According to DFT-r2SCAN, monoclinic PS2Se2Tl in #5 has a D_calc of 4.563 g/cm³, a mean nearest-neighbour distance of 2.199 Å, a length of lattice vector a of 8.376 Å, a lattice parameter b of 9.386 Å, a length of lattice vector c of 5.848 Å and a β angle of the conventional unit cell of 133.6 °. At the PET-MAD-S 1.6 (machine-learned potential) level, NaLiSn2Cl6 in R3 (remark: without LO-TO splitting) shows a highest phonon wavenumber at q = 0 (without LO–TO splitting) of 277 cm^-1. At the LDA (VWN) level, rhombohedral Sb in #166 (+2.25% shear strain between [1-100] and [0001]) shows an average DOS within approximately ±0.2 eV of the Fermi level of 0.073 states/eV per atom. According to DFT-r2SCAN, Hf2N2Se in P-3m1 has a length of lattice vector a of 3.611 Å, a length of lattice vector c of 6.631 Å, a D_calc of 10.29 g/cm³ and a mean nearest-neighbour distance of 2.283 Å. According to DFT-PBEsol, rhombohedral Ca2Pd3Sn2 intermetallic in #160 has an atomic volume of 20.8 Å³/atom. According to DFT-r2SCAN, orthorhombic CaInBr3 (calcium indium bromide) in #63 has an atomic volume of 32.8 Å³/atom. At the HISS level, γ'-MoC in P63/mmc shows a computed energy band gap of 0.00 eV. Experimentally, MoC (phase not stated) has a band gap of 0 eV (a metal, no gap). At the DFT-HSE06 level, wurtzite InP (-1.6% biaxial strain in the (11-20) plane) shows a computed lowest direct band-gap energy E_dir of 1.540 eV. Measurements on InP (P63mc) find a band gap of 1.42 eV (nanostructure, 300 K, photoluminescence). According to DFT-HSE06, SiO2 in P6322 has a computed energy band gap of 7.30 eV. As measured, SiO2 (quartz, P3121) has a band gap of 9.0 eV (approximate). According to DFT-PBEsol, tetragonal Cu2GeMgSe4 in #82 has a ΔHf of -0.46 eV per atom. According to DFT (LDA), rhombohedral Cd4S2Se3Zn in #160 has a ΔHf of -0.59 eV per atom. According to vdW-DF-cx, rhombohedral Ba2CoSi (barium cobalt silicide) in #160 has an atomic volume of 30.6 Å³/atom. According to DFT-HSE06, orthorhombic PbZrO3 (lead zirconium oxide) in #46 has an atomic volume of 15.4 Å³/atom. As measured, PbZrO3 (Pbam) has a volume of 14.27 Å³/atom (100 K, diffraction). According to DFT-r2SCAN, orthorhombic Ag2GeSSe2 in #36 has an atomic volume of 24.4 Å³/atom. At the DFT-r2SCAN level, Y6Co4NiPd in I4/mmm shows an atomic volume of 19.8 Å³/atom. According to DFT-PBEsol, Mn3PdC in Pm-3m (remark: not the ground state) has a magnetic moment per atom of 1.65 μ_B/atom.